Simulation summary

We ran DFT (PBEsol) on a neutral Al vacancy (next to 2 Cu and 5 Pt) in Pt3CuAl4 (space group R3) (32-atom cell) (remark: doubtful) and found that its electronic density of states near the Fermi level (within about 0.4 eV) is 0.166 states/eV per atom.
We ran DFT (PBE) on WC-type NbN (space group P-6m2, No. 187) and found that its electronic density of states near the Fermi level (within about 0.2 eV) is 0.114 states/eV per atom.
When neutral V<sub>In</sub> in In<sub>4</sub>Sb<sub>3</sub>As (space group P-43m, No. 215) (simulation box of 32 atoms) is calculated with DFT (PBEsol), the avg. 1NN radial relaxation around the defect (+ outward, − inward) is -0.463 Å and the maximum host-atom displacement Δr<sub>max</sub> is 0.517 Å.
We ran PET-OMAD-S (machine-learned potential) on CdZn3Te4 (space group Pm) and found that its E<sub>f</sub> is -0.4 eV per atom.
When the (11-20) surface of In2Ga2AlP5 (space group R3m) (7.9 Å film) is calculated with DFT (LDA), the valence band maximum below the vacuum level is 5.5 eV.
Experimentally, Rb2NaScF6 (Fm-3m) has a = 8.61 Å (powder X-ray diffraction). We ran DFT (PBEsol) on Rb<sub>2</sub>NaScF<sub>6</sub> (space group Fm-3m, No. 225) and found that its a is 8.587 Å, its calculated density is 3.702 g/cc, its ⟨d<sub>NN</sub>⟩ is 2.244 Å and its mean interatomic distance between rubidium and its 12 nearest neighbouring atoms is 3.039 Å.
We ran DFT (PBEsol) on Co<sub>3</sub>Pt<sub>2</sub>Ni<sub>3</sub> (space group Pmmm, No. 47) and found that its a is 3.587 Å, its cell parameter along the b axis is 3.638 Å and its cell length c is 7.187 Å.
When In<sub>4</sub>GaSb<sub>4</sub>As (space group Imm2, No. 44) is calculated with SevenNet-0 (machine-learned potential), the cell volume per atom is 34 A^3/atom.